{"compound": "monoclinic V-W-Mo compound V3WMo", "space_group": "C2/m", "method": "r2SCAN meta-GGA", "volume [Å^3/atom]": 14.2}
{"compound": "orthorhombic rubidium potassium beryllium hydride (RbKBeH4)", "space_group": "Cmcm", "method": "r2SCAN meta-GGA", "volume [Å^3/atom]": 16.6}
{"compound": "hexagonal lanthanum tin antimonide (La10Sn3Sb3)", "space_group": "P-62m", "method": "r2SCAN meta-GGA", "volume [Å^3/atom]": 34.0}
{"compound": "orthorhombic V12Ge3Sb", "space_group": "Pmmm", "method": "r2SCAN meta-GGA", "volume [Å^3/atom]": 13.7}
{"compound": "B2 TaRu", "space_group": "Pm-3m", "observed": "volume 16.19 Å³/atom (diffraction)", "method": "r2SCAN meta-GGA", "volume [Å^3/atom]": 15.8}
{"compound": "AgZn3Ga", "space_group": "Cmcm", "method": "r2SCAN meta-GGA", "volume [Å^3/atom]": 15.7}
{"compound": "orthorhombic ordered KLi2As0.5P0.5", "space_group": "Pmm2", "method": "r2SCAN meta-GGA", "volume [Å^3/atom]": 22.5}
{"compound": "monoclinic Pa2N3F", "space_group": "C2/m", "method": "r2SCAN meta-GGA", "volume [Å^3/atom]": 13.6}
{"compound": "Al(SeO4)F", "space_group": "C2/c", "method": "r2SCAN meta-GGA", "volume [Å^3/atom]": 12.0}
{"compound": "rhombohedral Ca-Pt compound Ca2Pt7", "space_group": "R-3m", "method": "r2SCAN meta-GGA", "volume [Å^3/atom]": 18.3}
{"compound": "ZrPd7", "space_group": "I4/mmm", "method": "r2SCAN meta-GGA", "volume [Å^3/atom]": 15.5}
{"compound": "ScAg8", "space_group": "I4/mmm", "method": "r2SCAN meta-GGA", "volume [Å^3/atom]": 17.7}
{"compound": "BaSr2Sc2O6", "space_group": "I4/mmm", "method": "r2SCAN meta-GGA", "volume [Å^3/atom]": 15.8}
{"compound": "orthorhombic BaYAgSeS2", "space_group": "Cmcm", "method": "r2SCAN+rVV10", "volume [Å^3/atom]": 25.2}
{"compound": "Y3Pd2Al7", "space_group": "R-3m", "method": "r2SCAN meta-GGA", "volume [Å^3/atom]": 18.8}
{"compound": "NaLiPuBr6", "space_group": "P-31c", "method": "r2SCAN+U", "volume [Å^3/atom]": 30.9}
{"compound": "triclinic Ag3Mo3O9(AsO4)", "space_group": "P-1", "method": "r2SCAN meta-GGA", "volume [Å^3/atom]": 13.4}
{"compound": "triclinic C13H11N3O2", "space_group": "P-1", "method": "r2SCAN+rVV10", "volume [Å^3/atom]": 9.3}
{"compound": "Rb2AgPbF6", "space_group": "Fm-3m", "method": "r2SCAN meta-GGA", "volume [Å^3/atom]": 18.9}
{"compound": "BaAuSb", "space_group": "I41md", "observed": "BaAuSb (P63/mmc): volume 30.26 Å³/atom (293 K, diffraction)", "method": "r2SCAN+rVV10", "volume [Å^3/atom]": 30.7}
{"compound": "tetragonal V-Ga compound V8Ga", "space_group": "I4/mmm", "method": "r2SCAN meta-GGA", "volume [Å^3/atom]": 13.6}
{"compound": "GaP3O9", "space_group": "Cc", "method": "r2SCAN meta-GGA", "volume [Å^3/atom]": 12.0}
{"compound": "monoclinic tantalum vanadium sulfide (TaVS4)", "space_group": "P2/m", "method": "r2SCAN+rVV10", "volume [Å^3/atom]": 19.6}
{"compound": "orthorhombic barium zinc fluoride (BaZnF4)", "space_group": "Pnma", "observed": "BaZnF4 (Cmc21): volume 14.83 Å³/atom (150 K, diffraction)", "method": "r2SCAN meta-GGA", "volume [Å^3/atom]": 14.8}